[AM05] L12 Ni3Fe (Pm-3m): magnetization M = 1.2 Bohr magnetons per atom [observed: saturation moment per atom 1.183 μB (magnetic induction)]
[PBE] CuZnSn₂O₆ (No. 146), at 8 GPa: magnetization M = 0.1 Bohr magnetons per atom
[LDA] Cr₂MoO₉ (No. 123): magnetization M = 0.0 Bohr magnetons per atom
[TPSS] L12 MnZn₃ (remark: not the ground state): magnetization M = 0.7 Bohr magnetons per atom
[PBEsol] NaMnAs (P4/nmm), +6.75% shear strain between [110] and [001]: magnetization M = 0.0 Bohr magnetons per atom
[r2SCAN+D3(BJ)-ATM] V₂W₂SSe₇ (No. 156): magnetization M = 0.2 Bohr magnetons per atom
[RPBE] Fe₂PtPd₉ (No. 123), on the lattice of Fe2PtNi9: magnetization M = 0.7 Bohr magnetons per atom
[optB88-vdW] ScBi₂FeO₆ (No. 146), -0.75% uniaxial strain along [0001] (remark: not the ground state): magnetization M = 0.5 Bohr magnetons per atom
[HSE06] FeYAsS (P4/nmm), spins ferromagnetic: magnetization M = 0.7 Bohr magnetons per atom
[r2SCAN] Ba₂SbVO₆ (No. 6) (remark: doubtful: the k-mesh, or the interpolation on it, may be too coarse): magnetization M = 0.1 Bohr magnetons per atom
[PBE] CoCu₄Si₃ (No. 162): magnetization M = 0.0 Bohr magnetons per atom
[PBE+U] Eu₂SnO₄ (No. 138): magnetization M = 2.0 Bohr magnetons per atom
[SCAN] cubic double perovskite Ba₂FeMoO₆, +1.5% uniaxial strain along [111]: magnetization M = 0.4 Bohr magnetons per atom [observed: unstrained Ba2FeMoO6 (Fm-3m): saturation moment per atom 0.372 μB (polycrystal, 10 K, SQUID magnetometry)]
[LDA] PtNi (No. 166): magnetization M = 0.5 Bohr magnetons per atom [observed: Ni0.5Pt0.5 (alloy, Fm-3m): saturation moment per atom 0.22 μB (average moment per atom)]
[PBE+U] NaCrO₂ (No. 12), at 12 GPa: magnetization M = 0.0 Bohr magnetons per atom
[PBEsol] LaFe₃Si₂ (No. 191): magnetization M = 0.5 Bohr magnetons per atom
[r2SCAN] 1T-VTe₂ (No. 164): magnetization M = 0.4 Bohr magnetons per atom
[PBE] FeMnSSe (No. 160): magnetization M = 1.2 Bohr magnetons per atom
[HSE06+D3(BJ)-ATM] TiVO₄ (No. 44): magnetization M = 0.2 Bohr magnetons per atom
[PBE+U] VTaO₄ (No. 36): magnetization M = 0.3 Bohr magnetons per atom
[PBE] Ta3Cr3Ga5 (P63/mmc): magnetization M = 0.5 Bohr magnetons per atom
[r2SCAN] Sr₃LaV₂O₉ (No. 194): magnetization M = 0.1 Bohr magnetons per atom
[PBE] Cs₄MnNi₃F₁₂ (No. 166): magnetization M = 0.6 Bohr magnetons per atom
[PBEsol] Pb₂MnS₃ (No. 12), +0.8% biaxial strain in the (100) plane: magnetization M = 0.0 Bohr magnetons per atom